DFT results

Task: estimate the BEEF-vdW result for ZrGeTe4 [Cmc21].
Answer: volume 32.2 Å³/atom
In experiments on it, the volume is 29.04 Å³/atom (150 K, diffraction).

Task: estimate the DFT-PBE result for B2 ZrRu [Pm-3m].
Answer: volume 17.5 Å³/atom
Experiment gives it a volume of 17.16 Å³/atom (diffraction).

Task: estimate the rev-vdW-DF2 result for Ba(IO3)2·H2O [C2/c].
Answer: volume 14.8 Å³/atom
Experiment gives it a volume of 14.91 Å³/atom (diffraction).

Task: estimate the HSEsol result for PbSiO3 [P2/c].
Answer: volume 14.7 Å³/atom
Experimentally, it has a volume of 14.79 Å³/atom (diffraction).

Task: estimate the DFT (LDA) result for YNiAl [P-62m].
Answer: volume 17.1 Å³/atom

Q: What does LAK give for Ni2B [I4/mcm]?
A: The volume is 8.9 Å³/atom.
In the lab, Ni2B (I4/mcm) shows a volume of 8.82 Å³/atom (diffraction).

Task: estimate the PBEsol, at 300 K with vibrations, on the crystal relaxed again in that result for kieserite-type FeSO4·H2O.
Answer: volume 10.2 Å³/atom
Experimentally, it has a volume of 10.10 Å³/atom (113 K, diffraction).

Q: What does r2SCAN+D3 give for calcite-type vanadium borate?
A: The volume is 8.9 Å³/atom.
Experiment gives VBO3 (R-3c) a volume of 8.64 Å³/atom (diffraction).

Task: estimate the vdW-DF2 result for RbBi2 [Fd-3m].
Answer: volume 41.2 Å³/atom

Q: What does revPBE give for SrB4O7 [Pmn21]?
A: The volume is 8.8 Å³/atom.
When it is measured, the volume is 8.42 Å³/atom (diffraction).

Q: What does OFR2 give for half-Heusler LuPtBi?
A: The volume is 23.8 Å³/atom.

Q: What does DFT-r2SCAN give for rutile MgF2 [P42/mnm]?
A: The volume is 10.8 Å³/atom.
As measured, it has a volume of 10.87 Å³/atom (diffraction).

Q: What does revTPSS give for rhombohedral Bi [R-3m]?
A: The volume is 34.8 Å³/atom.
As measured, Bi (R-3m) has a volume of 35.39 Å³/atom (diffraction).

Q: What does BLYP give for TlPbI3 (thallium lead iodide) [Cmcm]?
A: The volume is 48.4 Å³/atom.
Experiment gives it a volume of 40.81 Å³/atom (diffraction).

Task: estimate the DFT-PBEsol result for A15 Mo3Ga.
Answer: volume 14.8 Å³/atom
In the lab, it shows a volume of 15.06 Å³/atom (40 K, diffraction).

Task: estimate the DFT-PBE result for α-calcium silicon nitride.
Answer: volume 12.3 Å³/atom
In the lab, it shows a volume of 12.11 Å³/atom (150 K, diffraction).

Q: What does vdW-DF2 give for MAX-phase Ti2GeC?
A: The volume is 14.3 Å³/atom.

Task: estimate the optB88-vdW result for LaNi12B6 [Cmc2_1].
Answer: volume 10.4 Å³/atom
As measured, it has a volume of 10.37 Å³/atom (diffraction).

Task: estimate the HSE06+D3 result for chalcopyrite copper aluminum disulfide [I-42d].
Answer: volume 17.9 Å³/atom
When it is measured, the volume is 18.57 Å³/atom (diffraction).

Q: What does PBE+D3 give for garnet-type Co3Al2Si3O12 (remark: D3 may have made this false)?
A: The volume is 9.4 Å³/atom.
Measurements on it find a volume of 9.41 Å³/atom (diffraction).

Task: estimate the AM05 result for Heusler Ru2HfSn [Fm-3m].
Answer: volume 16.1 Å³/atom

Q: What does vdW-DF3-opt2 give for pyrite-type silicon diphosphide [Pa-3]?
A: The volume is 15.7 Å³/atom.
As measured, it has a volume of 15.36 Å³/atom (diffraction).

Q: What does DFT-r2SCAN give for LiV3O8 (lithium trivanadate) [P2_1/m]?
A: The volume is 11.2 Å³/atom.
In the lab, it shows a volume of 11.48 Å³/atom (diffraction).

Task: estimate the DFT-r2SCAN result for KCu3S2 [C2/m].
Answer: volume 17.7 Å³/atom
When it is measured, the volume is 18.23 Å³/atom (diffraction).

Q: What does r2SCAN+D3 give for tetragonal thallium indium ditelluride?
A: The volume is 33.2 Å³/atom.
In the lab, it shows a volume of 32.38 Å³/atom (diffraction).

Q: What does HSE06+D3 give for rocksalt titanium carbide?
A: The volume is 9.6 Å³/atom.
When TiC (Fm-3m) is measured, the volume is 10.13 Å³/atom (diffraction).

Q: What does DFT-r2SCAN give for Cs [Fm-3m]?
A: The volume is 124.1 Å³/atom.
In experiments on Cs (Im-3m), the volume is 110.45 Å³/atom (5 K, diffraction).

Task: estimate the DFT-r2SCAN result for RbBiGeS4 [P2_1/c].
Answer: volume 28.3 Å³/atom
Experiment gives it a volume of 27.41 Å³/atom (153 K, diffraction).

Q: What does DFT-PBEsol give for cubic rubidium hexabromostannate?
A: The volume is 33.5 Å³/atom.

Q: What does r2SCAN+D4 give for tetragonal bismuth oxide bromide [P4/nmm]?
A: The volume is 21.2 Å³/atom.
When it is measured, the volume is 20.64 Å³/atom (diffraction).

Task: estimate the revTPSS result for In2BP3O12 [P6_3/m].
Answer: volume 12.9 Å³/atom
When it is measured, the volume is 12.42 Å³/atom (293 K, diffraction).

Task: estimate the BLYP result for kamiokite (Fe2Mo3O8).
Answer: volume 11.6 Å³/atom
Measurements on it find a volume of 11.20 Å³/atom (diffraction).